Computed values

PET-MAD-S 1.6 (machine-learned potential) run on Mg3Zn2Se5 (space group I-4m2, no. 119) (remark: without LO-TO splitting) finished: ω_max(Γ) = 344 cm^-1
r2SCAN meta-GGA run on Ru3As2 (space group P-3m1, no. 164), fixed Ru3P2 cell (remark: without LO-TO splitting) finished: ω_max(Γ) = 363 cm^-1
HSE06 hybrid DFT run on CaSnS3 (space group R-3c) (remark: without LO-TO splitting) finished: ω_max(Γ) = 361 cm^-1
DFT (PBEsol) run on Ag2ZnGeSeTe3 (space group Cm, no. 8) (remark: without LO-TO splitting) finished: ω_max(Γ) = 230 cm^-1
HSE06 hybrid DFT run on Mg3BN3 (space group P63/mmc, no. 194), +1.5% (0001) biaxial strain (remark: without LO-TO splitting) finished: ω_max(Γ) = 1862 cm^-1
HSE06 hybrid DFT run on La3FeBi (space group R3m, no. 160), +1% (0001) biaxial strain (remark: without LO-TO splitting) finished: ω_max(Γ) = 138 cm^-1
PET-OMAD-S (machine-learned potential) run on Cs4Pt2S2TeSe (space group Cm, no. 8) (remark: without LO-TO splitting) finished: ω_max(Γ) = 304 cm^-1
r2SCAN meta-GGA run on Rb2Au2HfS4 (space group C222, no. 21) (remark: without LO-TO splitting) finished: ω_max(Γ) = 358 cm^-1
SevenNet-l3i5 (machine-learned potential) run on Ti4Cr (space group I4/m) (remark: without LO-TO splitting) finished: ω_max(Γ) = 214 cm^-1
SevenNet-0 (machine-learned potential) run on InAlP2 (space group P-4m2, no. 115), P = 1.5 GPa (remark: without LO-TO splitting) finished: ω_max(Γ) = 397 cm^-1
DFT-LDA run on Sn2SiGe5 (space group Cm, no. 8) (remark: without LO-TO splitting) finished: ω_max(Γ) = 380 cm^-1
HSE06 hybrid DFT run on RuLiZn2 (space group Fm-3m) (remark: without LO-TO splitting) finished: ω_max(Γ) = 401 cm^-1
HSE06+D3 run on HfZr2S6 (space group R-3, no. 148) (remark: without LO-TO splitting) finished: ω_max(Γ) = 335 cm^-1
DFT (PBEsol) run on scheelite-type BaWO4 (space group I41/a, no. 88), -3% biaxial strain parallel to (001), zero out-of-plane strain (remark: without LO-TO splitting) finished: ω_max(Γ) = 937 cm^-1; vs lab value: unstrained BaWO4 (scheelite, I41/a): highest zone-centre phonon 926 cm⁻¹ (single crystal, 300 K, Raman scattering)
DFT (PBEsol) run on NiAuIn (space group Imma, no. 74), uniaxially strained by +3% along [010] (remark: without LO-TO splitting) finished: ω_max(Γ) = 249 cm^-1
DFT (PBEsol) run on CdHe2HfF6 (space group Fm-3m, no. 225), fixed CdHe2TiF6 cell (remark: without LO-TO splitting) finished: ω_max(Γ) = 741 cm^-1